Simulation summary

With CHGNet 0.3.0 (machine-learned potential), we obtain for CoCuAl$_3$ [I4mm, No. 107] ((001) biaxial strain, ε = +1%) a cell volume per atom of 13.2 Å3/atom. With AM05, we obtain for Hf3ZrSe8 [P-42m] a cell volume per atom of 23.0 Å3/atom. Calculations on wurtzite BeSe [P63mc] (-1.5% biaxial strain in the (0001) plane) with DFT (r2SCAN) yield a cell volume per atom of 16.9 Å3/atom. With PET-OMAD-S (machine-learned potential), we obtain for magnesium monosulfide (MgS) [P6$_3$mc, No. 186] (initial space group P63mc) a cell volume per atom of 22.5 Å3/atom. Measurements on MgS (Fm-3m) find a volume of 17.61 Å³/atom (diffraction). With SevenNet-l3i5 (machine-learned potential), we obtain for InAl$_2$As$_3$ [P3m1, No. 156] (+1.6% uniaxial strain parallel to [0001]) a cell volume per atom of 25.8 Å3/atom. With PET-OMat-S (machine-learned potential), we obtain for CaY$_2$CrO$_6$ [R$\bar{3}$, No. 148] a cell volume per atom of 13.1 Å3/atom. With CHGNet 0.3.0 (machine-learned potential), we obtain for PbRuO3 [Pm-3m] a cell volume per atom of 12.8 Å3/atom. With DFT-PBE, we obtain for FeCoB2 [Cc] a cell volume per atom of 7.8 Å3/atom. With PBE+U, we obtain for Li$_4$Fe$_2$OF$_8$ [Cc, No. 9] a cell volume per atom of 10.5 Å3/atom. With DFT-PBEsol, we obtain for In$_2$AlBC$_2$ [P$\bar{6}$m2, No. 187] (at 2 gigapascals) a cell volume per atom of 13.9 Å3/atom. With Stillinger-Weber (force field), we obtain for CdHg4S5 [R3m] a cell volume per atom of 25.1 Å3/atom. With DFT-PBEsol, we obtain for InBeAs [P6$_3$/mmc, No. 194] a cell volume per atom of 19.9 Å3/atom. With SevenNet-0 (machine-learned potential), we obtain for BaSr$_2$Zr$_3$O$_9$ [P$\bar{3}$m1, No. 164] a cell volume per atom of 15.0 Å3/atom. Calculations on lutetium orthoniobate (LuNbO$_4$) [Cmmm, No. 65] with DFT-PBE yield a cell volume per atom of 13.1 Å3/atom. With DFT (LDA), we obtain for Ge2InSbTe5 [P3m1] a cell volume per atom of 28.3 Å3/atom. With DFT-PBEsol, we obtain for AgAl [Cmmm] (at 5 GPa) a cell volume per atom of 15.8 Å3/atom. When AgAl (R-3m) at ambient pressure is measured, the volume is 17.18 Å³/atom (diffraction).